Computed values

| crystal | symmetry | case | functional | atomic volume [Å3/atom] | measured |
|---|---|---|---|---|---|
| B1 potassium hydride | - | - | r2SCAN+D3(BJ) | 21.5 | volume = 23.15 Å³/atom (diffraction) |
| AlGeNa | P4/nmm | - | optB88-vdW | 21.7 | volume = 21.46 Å³/atom (diffraction) |
| D022 vanadium trialuminide | - | ε_[110] = -0.8%, uniaxial | r²SCAN | 14.3 | - |
| Cu | Fm-3m | - | LDA | 10.8 | volume = 11.81 Å³/atom (diffraction) |
| cubic cadmium sulfide | F-43m | - | LDA | 24.1 | volume = 24.81 Å³/atom (diffraction) |
| LiI | Fm-3m | - | LDA | 24.5 | volume = 27.00 Å³/atom (diffraction) |
| Nb (niobium) | - | - | GGA-PBE | 18.1 | volume = 17.98 Å³/atom (diffraction) |
| hexagonal La2O2S | P-3m1 | +0.8% biaxial strain in the (0001) plane | GGA-PBEsol | 19.4 | unstrained La2O2S (P-3m1): volume = 19.70 Å³/atom (diffraction) |